{"compound": "Ga2IrRu", "space_group": "P4/mmm", "method": "HSEsol+SOC", "calculated VBM–CBM gap [eV]": 0.0}
{"compound": "CdZnRbBO3Cl2", "space_group": "R3", "method": "GW (G0W0 from r²SCAN)", "calculated VBM–CBM gap [eV]": 5.6}
{"compound": "CdAs2", "space_group": "I4_122", "system": "uniaxially strained by -2.4% along [110], zero transverse strain", "method": "HSE06", "calculated VBM–CBM gap [eV]": 0.9, "experiment": "unstrained CdAs2 (tetragonal, I4122): band gap 1.0 eV"}
{"compound": "Cd2PbTe3", "space_group": "Pmn2_1", "method": "r2SCAN", "calculated VBM–CBM gap [eV]": 1.6}
{"compound": "Sn2AlMgBa", "space_group": "I-4m2", "system": "[001], [100] shear strain component = +0.75%", "method": "PBEsol", "calculated VBM–CBM gap [eV]": 0.0}
{"compound": "ZnLiKTe2", "space_group": "I-4m2", "method": "HSE06", "calculated VBM–CBM gap [eV]": 2.4}
{"compound": "GeSn2S2Se4", "space_group": "P3m1", "system": "same cell size and shape as NbSn2S2Se4", "method": "r²SCAN+rVV10", "calculated VBM–CBM gap [eV]": 0.2}
{"compound": "In2GaAl2N5", "space_group": "I-4m2", "method": "evGW@r²SCAN", "calculated VBM–CBM gap [eV]": 2.2}
{"compound": "Al2GaP2As", "space_group": "I-4m2", "system": "+3% (001) biaxial strain", "method": "Hartree-Fock", "calculated VBM–CBM gap [eV]": 7.2}
{"compound": "Zn2SrF6", "space_group": "C2/m", "system": "-2.4% (001) biaxial strain", "method": "r²SCAN+D3(BJ)-ATM", "calculated VBM–CBM gap [eV]": 5.2}
{"compound": "SnPb2MgTe4", "space_group": "P2/m", "method": "LDA (VWN)", "remark": "doubtful: the gap is so narrow that the bands may be crossed or inverted", "calculated VBM–CBM gap [eV]": 0.1}
{"compound": "La2S3", "space_group": "P-3m1", "method": "HSE06", "calculated VBM–CBM gap [eV]": 3.2, "experiment": "La2S3 (phase not stated): band gap 2.91 eV"}
{"compound": "TiMoSiGe3", "space_group": "C2", "system": "-1.5% (010) biaxial strain", "method": "PBEsol", "calculated VBM–CBM gap [eV]": 0.0}
{"compound": "SnCl2", "space_group": "C2/m", "method": "RS-DDH+SOC", "calculated VBM–CBM gap [eV]": 3.2, "experiment": "SnCl2 (Pnma): band gap 3.9 eV (300 K, diffuse reflectance)"}
{"compound": "Mg2Cd3S3Se2", "space_group": "R3m", "method": "r2SCAN", "calculated VBM–CBM gap [eV]": 1.5}
{"compound": "Pd4Sr4SbAs3", "space_group": "Imm2", "method": "r²SCAN+rVV10", "calculated VBM–CBM gap [eV]": 0.0}
{"compound": "TiCs2Br5I", "space_group": "I4mm", "system": "biaxially strained by +1% in the (110) plane, cell otherwise fixed", "method": "PBEsol", "calculated VBM–CBM gap [eV]": 1.1}
{"compound": "Cd3Zn2S3Te2", "space_group": "R3m", "method": "r²SCAN+rVV10+SOC", "calculated VBM–CBM gap [eV]": 0.0}
{"compound": "In3Pd2Ni", "space_group": "P-3m1", "system": "same cell size and shape as Pd2PtIn3", "method": "r²SCAN+rVV10", "calculated VBM–CBM gap [eV]": 0.0}
{"compound": "SiTe2", "space_group": "Ibam", "method": "HSE06+D3(BJ)", "calculated VBM–CBM gap [eV]": 0.3}
{"compound": "Al3PdSc3Si2", "space_group": "P-62m", "method": "HSE06", "calculated VBM–CBM gap [eV]": 0.0}
{"compound": "Ba2CdB2O6", "space_group": "C2/m", "system": "+1% uniaxial strain along [010]", "method": "HSE06", "calculated VBM–CBM gap [eV]": 5.1}
{"compound": "SnNaH", "space_group": "P2_1/m", "method": "HSE06", "calculated VBM–CBM gap [eV]": 0.3}
{"compound": "TiHf2Ba3O9", "space_group": "P-3m1", "method": "HISS", "calculated VBM–CBM gap [eV]": 5.0}
{"compound": "BiInSe", "space_group": "P2_1/m", "method": "rVV10", "calculated VBM–CBM gap [eV]": 0.6}
{"compound": "LaScP", "space_group": "I4/mmm", "method": "vdW-DF-cx", "calculated VBM–CBM gap [eV]": 0.0}
{"compound": "Ca2SrBaP2O", "space_group": "I4mm", "method": "HSE06", "calculated VBM–CBM gap [eV]": 1.5}
{"compound": "FeSi", "space_group": "P6_3/mmc", "method": "PBEsol", "calculated VBM–CBM gap [eV]": 0.0, "experiment": "FeSi (P213): band gap 0.04 eV (approximate value, correlation-induced gap)"}
{"compound": "AlAgS2", "space_group": "R-3m", "method": "DD-RSH-CAM", "calculated VBM–CBM gap [eV]": 2.9, "experiment": "AlAgS2 (chalcopyrite, I-42d): band gap 3.13 eV"}
{"compound": "LuK3BrCl5", "space_group": "P1", "system": "same cell size and shape as Rb3LuBrCl5", "method": "HISS", "calculated VBM–CBM gap [eV]": 6.5}
{"compound": "B20 AlPt", "space_group": "P2_13", "system": "biaxially strained by +1.6% in the (111) plane, cell otherwise fixed", "method": "PBEsol+SOC", "calculated VBM–CBM gap [eV]": 0.0, "experiment": "unstrained AlPt (cubic chiral B20 (FeSi type), P213): band gap 0 eV (metallic, no gap)"}
{"compound": "InVHfC", "space_group": "P-3m1", "method": "PBEsol", "calculated VBM–CBM gap [eV]": 0.0}